Calculated properties

Zr3S3Se2Te (Cm), two-dimensional (2D) nanosheet, 2 ML
functional: DFT (LDA)
DOS within ~0.2 eV of E_F: 0.134 states/eV per atom

La3NiInS7 (P6_3), Cl-for-S substitution (site 1 of 3), 1 in every 14 substituted
functional: DFT (LDA)
remark: not the ground state
calculated highest occupied to lowest unoccupied eigenvalue gap: 0.000 eV

MgPd2Ga (Fm-3m)
functional: DFT-PBEsol
volume per atom: 14.7 A^3/atom

Hf3Mn2Ag (P4/mmm), (1 1 0) slab, t_film = 4.4 Å
functional: DFT-r2SCAN
DOS within ~0.2 eV of E_F: 1.010 states/eV per atom
spin polarisation near the Fermi level: -15.55 %
highest spin moment of any atom: 2.716 μ_B

Ba3Er2O5Cl2 (I4/mmm)
functional: SCAN+rVV10
highest spin moment of any atom: 3.013 μ_B

LiBi (P4/mmm), (110) surface, 21.3 Å film
functional: vdW-DF-C09
remark: doubtful
γ_surf: 0.57 J/m^2

hexagonal terbium sesquioxide, (0001) slab, t_film = 5.8 Å
functional: DFT-HSE06
highest spin moment of any atom: 5.888 μ_B

Al2PBi (I-42d)
functional: WC
volume per atom: 25.8 A^3/atom

GaInAs2 (Pmc2_1), (1 1 0) slab, t_film = 10.7 Å
functional: optB88-vdW
electron affinity: 4.24 eV

TiNiGeSi (Pmn2_1)
functional: DFT-PBEsol
formation enthalpy: -0.48 eV atom⁻¹

Ga3AlN2P2 (Amm2), neutral antisite Al on the Ga sublattice (site 2 of 2), 32-atom cell, chemical potentials of the pure elements
functional: MS1
remark: doubtful: it includes the strain energy of another functional's geometry
energy of formation: -1.28 eV

PdAgTl2Cl6 (Fm-3m), Zn substituting for Tl, 1 in 8
functional: r2SCAN+rVV10
ΔE_sub: 3.14 eV

Ca2TeCl2 (P-3m1), Br-for-Te substitution, 1 in every 6 substituted
functional: DFT-PBEsol
calculated widest band gap in the vicinity of the Fermi level: 2.504 eV
calculated highest occupied to lowest unoccupied eigenvalue gap: 0.000 eV

Hg7ZnTe8 (Amm2), Au substituting for Hg (site 2 of 4), 1 in 14
functional: MACE-MPA-0 (machine-learned potential)
ΔE_sub: 0.15 eV

BaCu2Si (P6_3/mmc), (10-10) slab, t_film = 7.2 Å
functional: DFT-PBEsol
work function φ: 2.92 eV

ScAuAl (P-62c), neutral antisite Al on the Sc sublattice, simulation box of 36 atoms
functional: vdW-DF3-opt2
DOS within ~0.4 eV of E_F: 0.452 states/eV per atom

LaRuPbSi (P2_1/m)
functional: r2SCAN+rVV10
volume per atom: 22.2 A^3/atom

Mg8PdAu2 (Immm)
functional: DFT-r2SCAN
formation enthalpy: -0.42 eV atom⁻¹

TiVInC (P6_3mc)
functional: DFT-PBEsol
lowest Γ-point phonon frequency excluding acoustic modes (imaginary reported as negative): 67.59 cm^-1

Nb5Se4 (I4/m), Bi substituting for Nb (7-fold site), 1 in 15
functional: DFT-r2SCAN
lattice parameter along the a axis: 10.03 angstrom
c: 3.509 angstrom
average of the 7 shortest interatomic distances from the doping site: 2.935 angstrom
per-atom volume change ΔV/V_0: 3.456 %

Mn6Sn2CN (C2/m)
functional: SevenNet-l3i5 (machine-learned potential)
K_0: 177 GPa

beta-germanium(IV) nitride, Mg-for-Ge substitution, 1 in every 12 substituted
functional: Hartree-Fock
remark: doubtful: the cell isn't fully relaxed
net spin magnetization integrated over the cell: 2 μ_B
highest spin moment of any atom: 0.772 μ_B

NaGdSe2 (R-3m)
functional: DFT-HSE06
calculated energy band gap: 2.33 eV

Sr2MgAu4Ge3 (P-4m2), neutral Au vacancy (site 3 of 3), 30-atom cell, from the pure elements
functional: N12
remark: doubtful: it includes the strain energy of another functional's geometry
energy of formation: 1.34 eV

Mn4AlSnC2 (P-6m2)
functional: DFT-PBEsol
remark: not the ground state
formation enthalpy: -0.10 eV atom⁻¹

LiSr4Fe3O12 (Im-3m), neutral Sr vacancy, simulation box of 40 atoms
functional: DFT-PBEsol
remark: doubtful
spin polarisation near the Fermi level: 13.69 %

K2NiF4-type K2CoF4 (I4/mmm), (001) surface, 13.0 Å film
functional: MS-B86bl
net magnetization: 0.43 μB/atom

zinc-blende boron phosphide (F-43m)
functional: optB88-vdW
calculated energy band gap: 1.44 eV
experiment: band gap 2.0 eV (300 K)

manganese distannide (I4/mcm), Ir-for-Sn substitution, 1 in every 16 substituted
functional: DFT-PBEsol
DOS within ~0.4 eV of E_F: 0.671 states/eV per atom
spin polarisation near the Fermi level: -24.79 %
net spin magnetization integrated over the cell: 17.8 μ_B
highest spin moment of any atom: 2.387 μ_B

MgYPd4Sn2 (R-3m), (11-20) slab, t_film = 11.5 Å
functional: DFT-HSE06
work function φ: 3.81 eV

Y2Cu2Ga (Immm)
functional: DFT (LDA)
DOS within ~0.2 eV of E_F: 0.810 states/eV per atom

SrMgPt2Sn (I-4m2), (1 0 0) slab, t_film = 4.3 Å
functional: DFT-HSE06
remark: doubtful
DOS within ~0.2 eV of E_F: 0.583 states/eV per atom